Calculated properties

Pb2Zr2N3Cl3 (space group Pmm2) was studied in PET-MAD-S 1.6 (machine-learned potential) (remark: doubtful: it relaxed to a cell whose proportions differ from the given one's by over 8%), where its V/N equals 20.3 Å³/atom.
Within DFT (PBEsol), TiNiSi₂ (space group P4/mmm, tetragonal) (biaxial ε_∥ = +1.5%, (001) plane) is found to have a V/N of 12.7 Å³/atom.
Within DFT-LDA, Li2Zn (space group P6/mmm) is found to have a V/N of 13.9 Å³/atom.
GaAlNP (space group Pmm2, orthorhombic) was studied in DFT-LDA, where its V/N equals 14.8 Å³/atom.
Co₃Fe (space group Pm3̄m, cubic) was studied in DFT (PBE), where its V/N equals 11.1 Å³/atom.
Within r2SCAN meta-GGA, Be₂Zn₃Se₂Te₃ (space group R3m, rhombohedral) is found to have a V/N of 23.9 Å³/atom.
Sr2HfTiO6 (space group P4mm) was studied in PBE+U (remark: doubtful), where its V/N equals 13.4 Å³/atom.
Within PET-OMAD-S (machine-learned potential), rubidium tellurite (space group C2/m, monoclinic) is found to have a V/N of 23.4 Å³/atom. Measurements on Rb2TeO3 (C2/m) find a volume of 22.73 Å³/atom (diffraction).
ordered NaTa₀.₅Nb₀.₅O₃ (space group P4/mmm, tetragonal) was studied in r2SCAN meta-GGA, where its V/N equals 12.3 Å³/atom.
Fe₃SSe₂ (space group P4/nmm, tetragonal) (biaxial ε_∥ = -0.8%, (001) plane) was studied in rev-vdW-DF2, where its V/N equals 17.2 Å³/atom.
ordered Hf₀.₅Zr₀.₂₅Ti₀.₂₅Se₂ (space group P3̄m1, trigonal) (biaxial ε_∥ = +2.4%, (0001) plane) was studied in rev-vdW-DF2, where its V/N equals 25.1 Å³/atom.
Dion–Jacobson layered perovskite CsLaNb₂O₇ ([100] axis strained uniaxially by -2%) was studied in DFT (PBE), where its V/N equals 15.9 Å³/atom. In experiments on unstrained CsLaNb2O7 (P4/mmm), the volume is 15.49 Å³/atom (296 K, diffraction).
CuPt-ordered In₀.₅Ga₀.₅Sb was studied in DFT (PBE), where its V/N equals 33.8 Å³/atom.
W₂TeO₉ (space group P4/mmm, tetragonal) (biaxial ε_∥ = -2%, (001) plane) was studied in r2SCAN meta-GGA, where its V/N equals 13.1 Å³/atom.
PbBi₂RuO₆ (space group Pmm2, orthorhombic) (at 8 GPa) was studied in r2SCAN meta-GGA, where its V/N equals 14.5 Å³/atom.
Within DFT-LDA, InBAs₂ (space group R3m, rhombohedral) is found to have a V/N of 20.0 Å³/atom.
SrEuTi2O6 (space group Fm-3m) (at 6 GPa) was studied in PET-OMat-S (machine-learned potential), where its V/N equals 11.8 Å³/atom.
Within PBE+D3(BJ), TlInS3 (space group R3m) is found to have a V/N of 22.3 Å³/atom.
Within r²SCAN+rVV10, YbMn₂Sb₂ (space group P3̄m1, trigonal) (biaxial ε_∥ = -3%, (0001) plane) is found to have a V/N of 24.6 Å³/atom. When unstrained YbMn2Sb2 (P-3m1) is measured, the volume is 26.35 Å³/atom (diffraction).
Within DFT-LDA, LaYO3 (space group P3m1) (-1.5% biaxial strain in the (10-10) plane) is found to have a V/N of 14.2 Å³/atom.
Within r2SCAN meta-GGA, GdC2 (space group I4/mmm) (remark: not the ground state) is found to have a V/N of 14.5 Å³/atom.
CuScW2O8 (space group P2) was studied in DFT (PBEsol), where its V/N equals 11.3 Å³/atom.
W₃ReO₁₂ (space group Cm, monoclinic) (at 5 GPa) was studied in BLYP, where its V/N equals 14.0 Å³/atom.
ordered GaSb₀.₂₅As₀.₇₅ (space group P4̄3m, cubic) was studied in PET-OMat-S (machine-learned potential), where its V/N equals 25.4 Å³/atom.